DFT results

At the GGA-PBEsol level, Ru2Ni4CoCu (C222) (remark: without LO-TO splitting) shows a top optical phonon of 306 cm-1. According to rVV10, MoReS₄ (No. 59) (remark: without LO-TO splitting) has a top optical phonon of 390 cm-1. At the SevenNet-0 (machine-learned potential) level, Co₃Cr₂Cu (No. 123) (remark: without LO-TO splitting) shows a top optical phonon of 261 cm-1. At the PET-OMat-S (machine-learned potential) level, Sc6ZnS2 (P-62m) (remark: without LO-TO splitting) shows a top optical phonon of 255 cm-1. At the PET-MAD-S 1.6 (machine-learned potential) level, AgPbSr (No. 189) (remark: doubtful: it relaxed to a cell whose proportions differ from the given one's by over 8%; without LO-TO splitting) shows a top optical phonon of 118 cm-1. According to MACE-MPA-0 (machine-learned potential), As₂LaNi (No. 129) (remark: without LO-TO splitting) has a top optical phonon of 216 cm-1. At the GGA-PBEsol level, AlFe₂Si (No. 123) (remark: without LO-TO splitting) shows a top optical phonon of 385 cm-1. At the GGA-PBEsol level, Co₃Pb (No. 63) (remark: without LO-TO splitting) shows a top optical phonon of 269 cm-1. At the GGA-PBEsol level, CsMg₂NaP₂ (No. 99) (remark: without LO-TO splitting) shows a top optical phonon of 346 cm-1. According to GGA-PBEsol, B1 FRb (uniaxial [001] strain of +2%, laterally clamped) (remark: without LO-TO splitting) has a top optical phonon of 151 cm-1. In the lab, unstrained FRb (Fm-3m) shows a highest zone-centre phonon of 156 cm⁻¹ (far-infrared reflection). According to HSE, Zr4C3P (R-3m) (remark: without LO-TO splitting) has a top optical phonon of 633 cm-1. According to GGA-PBEsol, Cs5AuO2Se (P4/mmm) (remark: without LO-TO splitting) has a top optical phonon of 584 cm-1. According to PET-OMat-S+D3(BJ) (machine-learned potential), As₃SSbTe₅ (No. 160) (remark: without LO-TO splitting) has a top optical phonon of 226 cm-1. According to MACE-MPA-0 (machine-learned potential), AgAuCu₆In₄ (No. 156) (remark: without LO-TO splitting) has a top optical phonon of 172 cm-1. According to MACE-MPA-0 (machine-learned potential), Lu₄O₁₂RhSc₂ (No. 1) (remark: without LO-TO splitting) has a top optical phonon of 601 cm-1. According to PET-OMAD-S (machine-learned potential), B₂GaN₂P (No. 156) (remark: without LO-TO splitting) has a top optical phonon of 1100 cm-1.